Simulation summary

- monoclinic In₂GeSiO₇ [Cm, no. 8], aluminum substituting for germanium (Al_Ge), 1 out of 4: DFT (LDA) computed widest DOS gap near the Fermi level EF 2.049 eV, computed HOMO-LUMO gap 0.269 eV
- tetragonal Pt₅PdGeSi₅ [P4mm, no. 99]: DFT-PBEsol mean density of states in a window of roughly ±0.4 eV centred on EF 0.173 states/eV per atom
- orthorhombic BiSeI [Pnma, no. 62], (010)-oriented surface, film 6.3 angstroms in thickness: HSEsol computed min. direct gap 2.098 eV [experiment: BiSeI (Pnma): smallest direct gap 1.39 eV (film, room-temperature photoluminescence peak)]
- tetragonal NiCoMn₂ [P4/mmm, no. 123], (110)-oriented surface, film 4.0 angstroms in thickness: PET-OMat-S (machine-learned potential) surface energy per unit area 2.14 J/m^2